Compound & Symmetry & Case & measured & Theory & Volume [Å³/atom] \\
\hline
antifluorite Mg2Sn & Fm-3m & at 4 GPa & Mg2Sn (Fm-3m) at ambient pressure: volume 25.73 Å³/atom (diffraction) & revTPSS & 24.0 \\